{"compound": "iron molybdenum oxide (FeMoO₄)", "space_group": "P1̄", "method": "r²SCAN", "rigidity modulus [GPa]": 32, "Young's modulus E [GPa]": 85}
{"compound": "Ba₃(PO₄)₂", "space_group": "R3̄m", "method": "r2SCAN+rVV10", "rigidity modulus [GPa]": 42, "Young's modulus E [GPa]": 108}
{"compound": "Na₄GeO₄", "space_group": "P1̄", "method": "r²SCAN", "rigidity modulus [GPa]": 32, "Young's modulus E [GPa]": 81}
{"compound": "InAsTe₃", "space_group": "P2₁/m", "method": "r2SCAN+rVV10", "rigidity modulus [GPa]": 17, "Young's modulus E [GPa]": 43}
{"compound": "NaLa(CO3)2", "space_group": "Pmc21", "method": "r2SCAN+rVV10", "rigidity modulus [GPa]": 24, "Young's modulus E [GPa]": 62}
{"compound": "zinc cobalt oxide (Zn₂Co₃O₈)", "space_group": "P6₃mc", "method": "r²SCAN", "rigidity modulus [GPa]": 69, "Young's modulus E [GPa]": 184}
{"compound": "Li₂MgGeO₄", "space_group": "Pc", "method": "r²SCAN", "rigidity modulus [GPa]": 46, "Young's modulus E [GPa]": 117}
{"compound": "chalcopyrite BeSnN₂", "method": "r²SCAN", "rigidity modulus [GPa]": 101, "Young's modulus E [GPa]": 252}
{"compound": "La2TiN3", "space_group": "Cmcm", "method": "r²SCAN", "rigidity modulus [GPa]": 50, "Young's modulus E [GPa]": 134}
{"compound": "rock-salt SrSe", "method": "r2SCAN+rVV10", "rigidity modulus [GPa]": 31, "Young's modulus E [GPa]": 76}
{"compound": "AlB2-type CrB2", "space_group": "P6/mmm", "method": "r²SCAN", "rigidity modulus [GPa]": 198, "Young's modulus E [GPa]": 461, "experiment": "shear modulus = 175 GPa (single crystal, 300 K, rectangular parallelepiped resonance), Young's modulus = 540 GPa"}
{"compound": "La₅SbTe₅", "space_group": "C2/m", "method": "r2SCAN+rVV10", "rigidity modulus [GPa]": 24.7, "Young's modulus E [GPa]": 63}
{"compound": "half-Heusler ZrPdPb", "method": "r²SCAN", "rigidity modulus [GPa]": 53, "Young's modulus E [GPa]": 137}
{"compound": "Sc₂Ge₂O₇", "space_group": "Fd3̄m", "method": "r²SCAN", "rigidity modulus [GPa]": 136.8, "Young's modulus E [GPa]": 344}
{"compound": "cubic perovskite RbVF₃", "method": "r2SCAN+U", "rigidity modulus [GPa]": 41, "Young's modulus E [GPa]": 104}
{"compound": "Sc₆Te₂Se", "space_group": "C2/m", "method": "r²SCAN", "rigidity modulus [GPa]": 43, "Young's modulus E [GPa]": 108}
{"compound": "Ca2Mg2As2O", "space_group": "I4/mmm", "method": "r2SCAN+rVV10", "rigidity modulus [GPa]": 56, "Young's modulus E [GPa]": 134}
{"compound": "KAsF₆", "space_group": "R3̄", "method": "r²SCAN", "rigidity modulus [GPa]": 11, "Young's modulus E [GPa]": 29}
{"compound": "NaGe₂VO₆", "space_group": "C2/c", "method": "r2SCAN+U", "rigidity modulus [GPa]": 53, "Young's modulus E [GPa]": 136}
{"compound": "Tb₅GeSi₂", "space_group": "I4/mcm", "method": "r²SCAN", "rigidity modulus [GPa]": 33.7, "Young's modulus E [GPa]": 87}
{"compound": "Sc3Fe8Al", "space_group": "P3m1", "method": "r²SCAN", "rigidity modulus [GPa]": 62, "Young's modulus E [GPa]": 159}
{"compound": "HfSn2", "space_group": "P6222", "method": "r²SCAN", "rigidity modulus [GPa]": 62, "Young's modulus E [GPa]": 155}
{"compound": "magnesium indium gallium oxide (MgInGaO₄)", "space_group": "R3m", "method": "r²SCAN", "rigidity modulus [GPa]": 67, "Young's modulus E [GPa]": 177}
{"compound": "alpha-Zn₂V₂O₇", "method": "r²SCAN", "rigidity modulus [GPa]": 32, "Young's modulus E [GPa]": 81}
{"compound": "sodium holmium chloride (NaHoCl₄)", "space_group": "P2/c", "method": "r2SCAN+rVV10", "rigidity modulus [GPa]": 11, "Young's modulus E [GPa]": 28}
{"compound": "cubic Sr₂MgWO₆", "system": "nonmagnetic calculation", "method": "r²SCAN", "rigidity modulus [GPa]": 94.5, "Young's modulus E [GPa]": 234}
{"compound": "Rh2Sn5", "space_group": "C2/c", "method": "r²SCAN", "rigidity modulus [GPa]": 39, "Young's modulus E [GPa]": 103}
{"compound": "ordered AlSb₀.₅As₀.₅", "space_group": "P4̄m2", "method": "r2SCAN+rVV10", "rigidity modulus [GPa]": 38, "Young's modulus E [GPa]": 95}
{"compound": "CsCl-type RuSi", "space_group": "Pm3̄m", "method": "r²SCAN", "rigidity modulus [GPa]": 119, "Young's modulus E [GPa]": 313}
{"compound": "mercury cadmium telluride (HgCd₂Te₃)", "space_group": "Cc", "method": "r²SCAN", "rigidity modulus [GPa]": 14, "Young's modulus E [GPa]": 38}
{"compound": "CaMgB2O5", "space_group": "P21/c", "method": "r²SCAN", "rigidity modulus [GPa]": 61, "Young's modulus E [GPa]": 155}
{"compound": "Zr-Nb-Ga compound ZrNbGa", "space_group": "P6₃/mmc", "method": "r²SCAN", "rigidity modulus [GPa]": 72, "Young's modulus E [GPa]": 185}